Simulation summary

Cd₂InNaS₄ (Cm)
functional: HSE06
theoretical minimum direct band gap: 2.27 eV

Cl₃CrIV (C2/c)
functional: r2SCAN+U+rVV10
theoretical minimum direct band gap: 1.49 eV

Li₂MgMn₃N₃ (P2₁/m)
functional: r2SCAN
theoretical minimum direct band gap: 0.32 eV

CCl₄OPt₂ (P-1)
functional: r2SCAN+D4
theoretical minimum direct band gap: 1.78 eV

Br₆LaRb₃ (R-3c)
functional: HSE06
theoretical minimum direct band gap: 5.63 eV

BiTaO4 (Cmc21)
functional: r2SCANh
theoretical minimum direct band gap: 4.30 eV
calculated density: 9.11 g/cm3
E_compound − E_competing phases: 25 meV atom⁻¹
measured: BiTaO4 (phase not stated): density 9.149 g/cm³ (from XRD lattice parameters); BiTaO4 (P-1): band gap 3.06 eV (powder, UV-vis diffuse reflectance)

AgKN₂O₆ (R3)
functional: r2SCANh
theoretical minimum direct band gap: 3.93 eV
calculated density: 3.24 g/cm3
E_compound − E_competing phases: 11 meV atom⁻¹
measured: AgKN2O6 (monoclinic): density 3.219 g/cm³

NSeTa (P4/nmm)
functional: r2SCAN+rVV10
theoretical minimum direct band gap: 0.80 eV